Simulation summary

HSE06@PBE run on ordered Mg0.5Zn0.5O (010) surface (Cm), 5.0 Å thick film finished: electron affinity χ = 3.28 eV
revPBE+D3(BJ) run on rutile GeO2 (P42/mnm), (110) surface, 6.3 Å film finished: electron affinity χ = 5.95 eV
HSE06@PBE run on LuF3 (lutetium(III) fluoride) (P-3m1), (10-10) facet, 13.4 Å thick film finished: electron affinity χ = 1.67 eV
HSE06 run on 2H-tungsten(IV) sulfide, sheet, layer number N = 1 finished: electron affinity χ = 3.70 eV [experiment: WS2 (R3m): electron affinity 3.62 eV (film, 1 layer, inverse photoemission with UPS)]
PBEsol run on InScO3 (11-20) surface (R3c), 10.8 Å thick film finished: electron affinity χ = 4.53 eV
PBE run on CaF2 (calcium difluoride) (Pmc2_1), (010) facet, 8.3 Å thick film finished: electron affinity χ = 2.28 eV
PBEsol run on ordered In0.6Al0.4P (100) surface (I-4m2), 8.1 Å thick film finished: electron affinity χ = 4.18 eV
rev-vdW-DF2 run on β-NaFeO2-type magnesium silicon nitride (010) surface, 6.5 Å thick film finished: electron affinity χ = 3.04 eV